First-principles data

Calculations on Cu2YLaSi2 (space group #164) with optB86b-vdW+U yield a volume of 19.7 Å3/atom.

With GFN1-xTB (tight binding), we obtain for GaB3NPAs2 (space group #8) (remark: without LO-TO splitting) an ω_max(Γ) of 743 cm^-1.

With r2SCAN meta-GGA, we obtain for InCoFeTi (space group #216) a N(E) within ~0.2 eV of EF of 0.238 states/eV per atom and an average band velocity magnitude at EF of 1.827 10⁵ m/s.

Calculations on TlAg2 (space group #63) with DFT (PBEsol) yield a formation energy from the elements of 0.08 eV per atom.

Calculations on Cu2HgSnSSe3 (space group Cm) with PET-OMat-S+D3(BJ) (machine-learned potential) yield a volume of 23.5 Å3/atom.

With HSE06 hybrid DFT, we obtain for GaAu3Te4 (space group #121) a formation energy from the elements of -0.15 eV per atom.

With TM, we obtain for Ni5PtCoFe (space group #25) (remark: doubtful: it includes the strain energy of another functional's geometry) a formation energy from the elements of -0.06 eV per atom.

With DFT (PBEsol), we obtain for Ti3NbAl12 (space group Im-3m) a volume of 15.5 Å3/atom.

Calculations on Hf3SnPb2O9 (space group #123) with r2SCAN meta-GGA yield a volume of 13.9 Å3/atom.

With PET-OMat-S (machine-learned potential), we obtain for InSbS2 (space group #12) a lowest optical phonon frequency at Γ (imaginary shown as negative) of -34.45 cm^-1.

With DFT-LDA, we obtain for CsCl-type AlPd (+1.6% (001) biaxial strain) (remark: doubtful: the k-mesh, or the interpolation on it, may be too coarse) a volume of 13.9 Å3/atom.

Calculations on Be4Mg2Se3Te3 (space group #156) (keeping the Cd2Be4Se3Te3 lattice) with rSCAN (remark: doubtful) yield an effective mass of electrons of 0.25 mₑ.

Calculations on Ge2BiSb3Te8 (space group #6) with r2SCAN+rVV10 yield a volume of 31.6 Å3/atom.

With MACE-MPA-0 (machine-learned potential), we obtain for AlHf4C3 (space group #194) (+0.5% (11-20) biaxial strain) a volume of 14.7 Å3/atom.

With HSE06 hybrid DFT, we obtain for Al2K2S3Te (space group #5) a formation energy from the elements of -1.25 eV per atom.

With MACE-MPA-0 (machine-learned potential), we obtain for Cu2VGaO4 (space group P-6m2) a C44 of 26.77 GPa, a Poisson's ratio (Hill) of 0.347, a longitudinal wave velocity of the polycrystalline aggregate of 5.983 km/s, a speed of sound (shear waves, polycrystal) of 2.894 km/s and a θD from elastic constants of 426.5 K.

Calculations on SnSi5C6 (space group #146) (under uniaxial strain of -2% in the [0001] direction) with HSE06@PBE yield a computed E_gap of 3.37 eV.

Calculations on YNaSn2S4 (space group P2/m) with PET-MAD-S 1.6 (machine-learned potential) yield a formation energy from the elements of -1.23 eV per atom.

Calculations on NbHfSrNaO6 (space group #129) with TPSSh yield a computed E_gap of 2.01 eV.

With DFT-LDA, we obtain for Ga3B5N5P3 (space group #156) (keeping the Al3B5N5P3 lattice) a N(E) within ~0.4 eV of EF of 0.276 states/eV per atom.

As measured, unstrained MgSiN2 (Pna21) has a shear modulus of 113 GPa (powder), a Young's modulus of 281 GPa (powder), a Poisson's ratio of 0.246 (powder), a longitudinal speed of sound of 10.33 km/s (polycrystal) and a transverse speed of sound of 5.99 km/s (polycrystal). With DFT (PBEsol), we obtain for magnesium silicon nitride (space group #8) (keeping the MgGeN2 lattice) a Voigt–Reuss–Hill shear modulus of 90.77 GPa, a VRH Young's modulus of 215.0 GPa, a Poisson's ratio (Hill) of 0.184, a longitudinal wave velocity of the polycrystalline aggregate of 9.110 km/s and a speed of sound (shear waves, polycrystal) of 5.668 km/s.

With PBEsol+SOC, we obtain for Hf4BP3 (space group #221) (at 6 GPa) a N(E) within ~0.2 eV of EF of 0.359 states/eV per atom.

Calculations on Li2AlBSe4 (space group I-4) with r2SCAN meta-GGA yield a lowest optical phonon frequency at Γ (imaginary shown as negative) of 84.03 cm^-1.

With revTPSS, we obtain for ZnScInO4 (space group #160) (-2% (0001) biaxial strain) an effective mass of electrons of 0.26 mₑ.